crystal & symmetry & case & functional & remark & result & measured \\
\hline
Ag$_3$Mn$_3$Te$_8$V & R$\bar{3}$m & - & DFT (PBEsol) & - & formation energy per atom -0.07 eV/atom & - \\
FeNi$_{14}$Pt & Amm2 & - & EAM (force field) & - & isotropic shear modulus μ (Hill approximation) 73.34 GPa; Hill-averaged Young's modulus 192.9 GPa; Voigt-Reuss-Hill Poisson ratio ν$_{VRH}$ 0.315; longitudinal wave velocity of the polycrystalline aggregate 5.197 km s⁻¹; polycrystalline transverse sound velocity 2.700 km s⁻¹; Debye temperature from elastic wave velocities 403.7 K & - \\
CaH2O2 & P-3m1 & - & hybrid DFT (HSE06) & - & computed minimum direct energy gap 6.132 eV & - \\
GeNb & Immm & +1.5% axial strain in the [100] direction & revTPSS & - & DOS within ~0.2 eV of E$_F$ 0.280 states/eV per atom; mean carrier speed at the Fermi energy 3.382 10⁵ m/s & - \\
Sn4SiGe3 & R3m & -0.75% uniaxial strain along [0001] & DFT (PBEsol) & - & DOS within ~0.2 eV of E$_F$ 0.130 states/eV per atom; elastic strain energy 0.477 meV per atom; uniaxial stress (tension positive) -0.632 GPa & - \\
AuCuLaSn$_2$ & I$\bar{4}$m2 & - & DFT (PBEsol) & - & atomic volume 22.6 Å^3/atom & - \\
FeMn$_3$Ni$_3$Pd & P4mm & - & DFT (r2SCAN) & - & formation energy per atom -0.25 eV/atom & - \\
ilmenite-type ZnGeO3 & R-3 & +2.25% shear strain between [0001] and [1-100] & DFT (PBEsol) & - & computed minimum direct energy gap 2.472 eV & - \\
KLi$_4$Rb$_3$Te$_4$ & P$\bar{1}$ & - & hybrid DFT (HSE06) & - & volumetric mass density 3.621 g/cm³; ⟨d$_{NN}$⟩ 3.106 Å; lattice constant a 9.307 Å; unit-cell edge length b 9.308 Å; lattice constant c 9.840 Å & - \\
AgCu$_{2}$AsTe$_{4}$ & I$\bar{4}$2m & - & DFT (r2SCAN) & - & DOS within ~0.2 eV of E$_F$ 0.212 states/eV per atom & - \\
Ag$_2$Al$_3$Cu & P4/mmm & constrained to the Rh$_2$CuAl$_3$ lattice & hybrid DFT (HSE06) & - & DOS within ~0.2 eV of E$_F$ 0.236 states/eV per atom & - \\
IrNi$_2$Si$_4$ & R$\bar{3}$m & - & MACE-MPA-0 (machine-learned potential) & - & atomic volume 13.8 Å^3/atom & - \\
cadmium tin phosphide chalcopyrite & - & under biaxial strain of +2% in the (100) plane & B3PW91 & - & computed minimum direct energy gap 1.325 eV & unstrained CdSnP2 (I-42d): band gap = 1.17 eV \\
Bi$_6$Se$_5$ & C2/m & - & HSE12s+SOC & - & DOS within ~0.4 eV of E$_F$ 0.415 states/eV per atom & - \\
Ba$_2$MgS$_6$U & Fm$\bar{3}$m & - & SevenNet-l3i5 (machine-learned potential) & - & atomic volume 25.9 Å^3/atom & - \\
Ca$_2$IrO$_4$ & I4/mmm & - & hybrid DFT (HSE06) & doubtful: the cell isn't fully relaxed; without LO-TO splitting & highest-frequency Γ mode without LO–TO splitting 788 cm-1 & - \\
In4GeP2Te & I-42m & - & DFT (r2SCAN) & - & formation energy per atom -0.28 eV/atom & - \\
ordered In$_{0.5}$Ga$_{0.5}$Sb & R$\bar{3}$m & - & SevenNet-l3i5 (machine-learned potential) & - & atomic volume 26.8 Å^3/atom & - \\
VNbO4 & I-4m2 & - & LDA+U & - & computed energy gap 0.00 eV & - \\
In3Al4P4As3 & R3m & - & MACE-MPA-0 (machine-learned potential) & - & second-order elastic constant C$_{44}$ 25.80 GPa; Voigt-Reuss-Hill Poisson ratio ν$_{VRH}$ 0.317; H$_V$ (empirical estimate) 4.717 GPa; longitudinal wave velocity of the polycrystalline aggregate 5.434 km s⁻¹; polycrystalline transverse sound velocity 2.815 km s⁻¹; Debye temperature from elastic wave velocities 324.8 K & - \\
NaO$_4$S & P$\bar{1}$ & - & hybrid DFT (HSE06) & - & atomic volume 13.1 Å^3/atom & volume = 12.66 Å³/atom (150 K, diffraction) \\
Ni$_3$Pt$_2$Y$_3$ & P$\bar{6}$2m & - & SevenNet-0 (machine-learned potential) & - & atomic volume 18.9 Å^3/atom & - \\
FeMn$_3$Ni$_6$Pt$_2$ & Pmm2 & - & hybrid DFT (HSE06) & doubtful: it includes the strain energy of another functional's geometry & formation energy per atom -0.32 eV/atom & - \\
Mg5TeSe4 & Immm & - & DFT (r2SCAN) & - & formation energy per atom -1.34 eV/atom & - \\